Simulation summary

We ran r2SCAN on ThMnSi3 (space group I4mm) and found that its atomic volume is 17 Å^3/atom.

When lithium aluminum ditelluride (LiAlTe₂) (space group Cc, no. 9) is calculated with r²SCAN+rVV10, the E_f is -0.8 eV/atom.

We ran PBEsol+DMFT at 600 K, paramagnetic on the manganese titanium oxide MnTi₃O₆ (space group P1, no. 1) (double counting: following, kelvin: 600) and found that its DMFT band gap in the paramagnetic phase is 0.7 eV, its largest screened local moment along one axis from paramagnetic DMFT is 4.8 Bohr magnetons and its largest DMFT instantaneous local moment m_inst along the spin quantisation axis is 4.83 Bohr magnetons.

We ran r²SCAN+rVV10 on BaSrFe2O5 (space group C2) and found that its E_f is -2.4 eV/atom.

When NaPbAs (space group P63mc) is calculated with r2SCAN, the magnetic moment is 0.0 μB/atom.

We ran HSE06 on Y4Bi2O9 (space group C2/m) and found that its computed bandgap energy is 4.0 eV.

When the yttrium platinum germanide Y₄Pt₇Ge₆ (space group Im3̄m, no. 229) is calculated with r2SCAN, the density ρ is 11.65 g/cm^3, the atomisation energy per atom is 5.68 eV/atom and the DOS at the Fermi level is 0.403 per eV per atom.

When the cesium uranium niobium oxide CsUNbO₆ (space group P2₁/c, no. 14) is calculated with r2SCAN, the density ρ is 5.43 g/cm^3, the energy relative to competing phases is -21 meV per atom and the atomisation energy per atom is 6.32 eV/atom.

When the scandium titanium sulfide ScTi₃S₆ (space group Cmc2₁, no. 36) is calculated with r2SCAN, the E_f is -1.8 eV/atom.

We ran r²SCAN+rVV10 on spinel Lu₂MgS₄ and found that its hydrolysis energy (forming H₂S) is -0.64 eV per H₂O.

We ran HSEsol on dialuminum triselenide (Al₂Se₃) (space group P1, no. 1) and found that its E_f is -1.0 eV/atom. In experiments on Al2Se3 (phase not stated), the formation enthalpy is -129 kcal/mol (298 K).

We ran PBE on the rubidium titanium molybdenum nitride Rb₂TiMoN₄ (space group I4̄, no. 82) and found that its density ρ is 4.05 g/cm^3, its energy relative to competing phases is -56 meV per atom and its atomisation energy per atom is 5.01 eV/atom.

When the lanthanum copper iodide LaCuI (space group P3̄m1, no. 164) is calculated with PBE, the atomic volume is 34 Å^3/atom.

When mercury dibromide (HgBr₂) (space group Pa3̄, no. 205) is calculated with r²SCAN+rVV10, the atomic volume is 33 Å^3/atom. In the lab, HgBr2 (Cmc21) shows a volume of 32.73 Å³/atom (diffraction).

We ran diffusion Monte Carlo on cohesion (with LDA's fixed nodes, against r²SCAN+rVV10) on potassium tetrafluorochlorate(III) (KClF₄) (space group I4/mcm, no. 140) and found that its ΔE_coh (DMC − DFT) is -0.28 eV/atom.

When the sodium strontium chloride NaSrCl₃ (space group R3̄, no. 148) is calculated with r²SCAN+rVV10, the atomic volume is 28 Å^3/atom.